Calculated properties

With DFT-PBE, we obtain for cubic CdIn₂O₄ in Fd3̄m (fixed CdGa₂O₄ cell) a calculated lowest direct bandgap of 1.720 eV.

With DFT (r2SCAN), we obtain for 2H-WSe2 in P63/mmc a calculated lowest direct bandgap of 1.688 eV. When it is measured, the smallest direct gap is 1.69 eV (as the energy of the A exciton, extrapolated to 0 K, by reflectance contrast spectroscopy, on a flake 20 nm thick).

With GW (G0W0 from PBEsol), we obtain for rhombohedral CdBe₃SSe₃ in R3m a calculated lowest direct bandgap of 3.569 eV.

With DFT (r2SCAN), we obtain for tetragonal LuAgS₂ in I4₁/amd (+1.6% (100) biaxial strain, out-of-plane dimension fixed) a calculated lowest direct bandgap of 2.782 eV.

With GW (G0W0 from PBE), we obtain for trigonal BiScO₃ in P3m1 a calculated lowest direct bandgap of 1.897 eV.

Calculations on rhombohedral Li₂TaNbO₆ in R3̄ (+2.4% uniaxial deformation along [11̄00], cell otherwise fixed) with DFT-PBE yield a calculated lowest direct bandgap of 2.857 eV.

Calculations on 1T-SnSSe with HSEsol yield a calculated lowest direct bandgap of 1.950 eV.

Calculations on an atomically thin sheet of YCl₃ (biaxial in-plane strain ε = +0.75%) with HSE06@PBE yield a calculated lowest direct bandgap of 6.805 eV.

With PBE0@PBE, we obtain for an atomically thin sheet of As₂Se₃ (uniaxial ΔL/L0 = +1.2% along the in-plane direction orthogonal to a shortest lattice vector) a calculated lowest direct bandgap of 1.952 eV.

With GW (G0W0 from PBEsol), we obtain for cubic VCoSi in F4̄3m (-2% biaxial strain parallel to (001)) a calculated lowest direct bandgap of 1.615 eV.

With mBJ, we obtain for anti-La2O3-type Mg₃Sb₂ a calculated lowest direct bandgap of 1.733 eV.

With hybrid DFT (HSE06), we obtain for 8H-SiC in P63mc (-1.5% uniaxial strain along [11-20]) a calculated lowest direct bandgap of 3.786 eV. Experiment gives unstrained SiC (3C, F-43m) a smallest direct gap of 6.0 eV (298 K).

Calculations on trigonal GaAlN₂ in P3m1 with GW (G0W0 from PBEsol) yield a calculated lowest direct bandgap of 4.078 eV.

With DFT-PBEsol, we obtain for beta-SnF₂ in P2₁2₁2₁ a calculated lowest direct bandgap of 3.672 eV.

Calculations on CaMg2Sb2 in P-3m1 with GW (G0W0 from LDA) yield a calculated lowest direct bandgap of 1.962 eV.

With hybrid DFT (HSE06), we obtain for orthorhombic HfO₂ in Pca2₁ (at 8 gigapascals) a calculated lowest direct bandgap of 6.259 eV. In the lab, HfO2 (phase not stated) at ambient pressure shows a smallest direct gap of 5.9 eV.

With PBE0@PBE, we obtain for monoclinic Sr₃Si₂P₄ in C2/c (fixed Sr₃Si₂As₄ cell) a calculated lowest direct bandgap of 2.698 eV.

Calculations on monoclinic PbSbS₂Br in C2/m (uniaxial strain ε = +1% along [100]) with DFT-PBEsol yield a calculated lowest direct bandgap of 1.319 eV.

Calculations on cubic Pb₂SnTiO₆ in Fm3̄m with LDA+U yield a calculated lowest direct bandgap of 2.556 eV.

Calculations on orthorhombic MoW₂O₉ in Cmmm with PBE0 yield a calculated lowest direct bandgap of 2.733 eV.

With r²SCAN0, we obtain for tetragonal GaInN₂ in P4̄m2 (at 1.5 gigapascals) a calculated lowest direct bandgap of 2.385 eV. Measurements on In0.5Ga0.5N (alloy, wurtzite, P63mc) find a band gap of 1.75 eV (film, 295 K, optical absorption).

With r²SCAN0, we obtain for trigonal InGa₃SeS₃ in P3m1 (-3% uniaxial deformation along [0001], cell otherwise fixed) a calculated lowest direct bandgap of 2.838 eV.

Calculations on a sheet of In2SeS with PBEsol+D3(BJ) yield a calculated lowest direct bandgap of 1.578 eV.

Calculations on InAlSe3 in R-3c with mBJ yield a calculated lowest direct bandgap of 0.437 eV.

Calculations on tetragonal LiCuO in I4/mmm (sheared by +2.25% between the [110] and [001] axes) with DFT-PBE yield a calculated lowest direct bandgap of 1.754 eV.

Calculations on NaBiO3 in R3c with DFT-PBEsol yield a calculated lowest direct bandgap of 0.459 eV.

With RPBE, we obtain for tetragonal BaCaTi₂O₆ in P4/mmm (sheared by +3.6% between the [110] and [001] axes) a calculated lowest direct bandgap of 2.089 eV.

Calculations on cubic Li₂WO₄ in Fd3̄m (-2.4% biaxial strain parallel to (001)) with revPBE yield a calculated lowest direct bandgap of 4.614 eV.

Calculations on GeTiO3 in P4mm with PBE+U yield a calculated lowest direct bandgap of 3.134 eV.

Calculations on wurtzite CdSe in P63mc (started as Cmc21) with DFT (LDA) yield a calculated lowest direct bandgap of 0.630 eV. Experimentally, it has a band gap of 1.74 eV (300 K).

Calculations on tetragonal Sr₂BiVO₆ in I4/m with DFT-PBEsol yield a calculated lowest direct bandgap of 0.800 eV.

Calculations on orthorhombic KBiHf₂O₆ in Pmm2 (uniaxial strain ε = -1.5% along [010]) with HSE06@PBE yield a calculated lowest direct bandgap of 4.977 eV.